formula & space group & system & method & remark & result & lab value \\
\hline
TaNbMo6 & P4/mmm & +2% biaxial strain in the (100) plane & PET-MAD-S 1.6 (machine-learned potential) & - & volume 16.6 Å³ per atom & - \\
cubic PtPdCr$_6$N$_2$ & Fm$\bar{3}$m, no. 225 & +4.5% shear strain between [001] and [110] & SevenNet-l3i5 (machine-learned potential) & - & energy relative to the unstrained cell 4.001 meV/atom; shear stress 2.507 GPa & - \\
LiBiS2 & R-3m & +1.5% biaxial strain in the (0001) plane, other dimensions held & PBEsol & - & lowest optical phonon at the zone centre (negative if imaginary) 73.48 cm⁻¹ & - \\
Ba2TaSnO6 & P4/mmm & - & HSE06 & doubtful: it includes the strain energy of another functional's geometry & formation energy -2.59 eV per atom & - \\
trigonal AlMo$_3$CN & P$\bar{3}$m1, no. 164 & on the lattice of Ti3AlCN & r2SCAN+SOC & - & computed band gap 0.00 eV & - \\
Li3LaSb2 & P-3m1 & - & r²SCAN & - & volume 23.2 Å³ per atom & - \\
AlNbO4 & I-4m2 & started as I-4m2 & MACE-MPA-0 (machine-learned potential) & - & lowest optical phonon at the zone centre (negative if imaginary) 159.9 cm⁻¹ & - \\
Heusler Co2FeSn & Fm-3m & - & r²SCAN & - & volume 13.2 Å³ per atom & - \\
rhombohedral SnInSb$_2$ & R$\bar{3}$m, no. 166 & - & HSE06 & without LO-TO splitting & highest zone-center phonon frequency 123 cm⁻¹ & - \\
tetragonal Sn$_2$YMg & I4/mmm, no. 139 & - & r²SCAN & - & density of states within about 0.2 eV of the Fermi level 0.424 states/eV per atom; mean Fermi velocity 6.825 10⁵ m/s; Drude plasma energy (mean over directions) 5.448 eV; Drude plasma energy (in the basal plane) 5.577 eV; Drude plasma energy (along c) 5.181 eV; resistivity times mean free path, ρλ (mean over directions) 13.36 10⁻¹⁶ Ω m² & - \\
TaNbCo10 & C2/m & - & r²SCAN & - & volume 11.7 Å³ per atom & - \\
trigonal Nb$_5$Ta$_4$ & P$\bar{3}$m1, no. 164 & - & PBEsol & - & density of states within about 0.2 eV of the Fermi level 1.364 states/eV per atom & - \\
tetragonal GaMn$_2$AgTe$_4$ & I$\bar{4}$2m, no. 121 & - & r²SCAN & not the ground state & volume 31.3 Å³ per atom & - \\
orthorhombic ZnCoLu & Imma, no. 74 & on the lattice of ScCoZn & PBEsol & - & mean distance to the nearest neighbour 2.556 Å; mean distance from the Lu site to its 16 nearest neighbours 2.936 Å & - \\
triclinic ZnAgCuSiSTe$_3$ & P1, no. 1 & -0.8% biaxial strain in the (001) plane & AM05 & - & computed band gap 0.37 eV & - \\
trigonal IrAgK$_2$H$_6$ & P$\bar{3}$m1, no. 164 & - & TPSS & - & volume 15.7 Å³ per atom & - \\
trigonal RuLiF$_6$ & P312, no. 149 & - & LDA & - & net magnetic moment 0.38 μB per atom & - \\
tetragonal CdSn$_4$Te$_5$ & I4, no. 79 & on the lattice of Sn4GeTe5 & PBEsol & - & lowest optical phonon at the zone centre (negative if imaginary) 14.42 cm⁻¹ & - \\
OsRuFe2P8 & C2/m & +1% uniaxial strain along [001] & HSE06 & without LO-TO splitting & highest zone-center phonon frequency 516 cm⁻¹ & - \\
hexagonal CdMgSSe & P6$_3$mc, no. 186 & - & SCAN & - & volume 25.5 Å³ per atom & - \\
orthorhombic AlInAsSb & Pmm2, no. 25 & -3.6% biaxial strain in the (100) plane & r2SCAN0 & - & computed smallest direct gap 1.799 eV & - \\
tetragonal Al$_4$AsSb$_3$ & P$\bar{4}$m2, no. 115 & -1% uniaxial strain along [100] & LDA & - & energy relative to the unstrained cell 0.743 meV/atom; uniaxial stress, positive in tension -0.891 GPa & - \\
cubic Ga$_3$InAu$_4$Hf$_4$ & P$\bar{4}$3m, no. 215 & at 2 GPa & PET-OMAD-S (machine-learned potential) & - & lowest optical phonon at the zone centre (negative if imaginary) 81.43 cm⁻¹ & - \\
hexagonal MgTi$_3$N$_2$ & P6$_3$/mmc, no. 194 & - & HISS & - & computed band gap 0.00 eV & - \\
tetragonal yttrium oxyfluoride & P4/nmm, no. 129 & - & MACE-MPA-0 (machine-learned potential) & - & volume 12.2 Å³ per atom & YOF (R-3m): volume = 13.10 Å³/atom (diffraction) \\
trigonal dititanium nitride & P$\bar{3}$m1, no. 164 & on the lattice of Hf2N & r²SCAN & doubtful: a control may not isolate what it is meant to, or may not be quite as described & density of states within about 0.2 eV of the Fermi level 0.846 states/eV per atom; Drude plasma energy (mean over directions) 3.150 eV; Drude plasma energy (in the basal plane) 3.060 eV; Drude plasma energy (along c) 3.322 eV; resistivity times mean free path, ρλ (mean over directions) 13.75 10⁻¹⁶ Ω m²; resistivity times mean free path, ρλ (in the basal plane) 14.20 10⁻¹⁶ Ω m² & - \\
Cu & Fm-3m & +2% uniaxial strain along [110] & HISS & - & density of states within about 0.2 eV of the Fermi level 0.210 states/eV per atom; mean Fermi velocity 15.53 10⁵ m/s & - \\
cubic AlNiPdHf & F$\bar{4}$3m, no. 216 & - & PBEsol & - & density of states within about 0.2 eV of the Fermi level 0.651 states/eV per atom; mean Fermi velocity 4.186 10⁵ m/s; Drude plasma energy (mean over directions) 4.733 eV; resistivity times mean free path, ρλ (mean over directions) 10.18 10⁻¹⁶ Ω m² & - \\
tetragonal SnGe$_7$C$_2$ & I$\bar{4}$m2, no. 119 & +2% biaxial strain in the (100) plane, other dimensions held & r²SCAN & doubtful & density of states within about 0.2 eV of the Fermi level 0.149 states/eV per atom & - \\
orthorhombic CdCs$_2$S$_2$ & Ibam, no. 72 & -0.8% biaxial strain in the (010) plane & r²SCAN & - & volume 34.9 Å³ per atom & - \\
orthorhombic InMgIBrCl & Pmmm, no. 47 & - & r²SCAN & - & highest zone-centre vibration of the computed cell 328.4 cm⁻¹ & - \\
tetragonal Zn$_4$CaSe$_5$ & I$\bar{4}$m2, no. 119 & - & PBEsol & - & hole mass (harmonic mean over directions) 0.683 m_e & - \\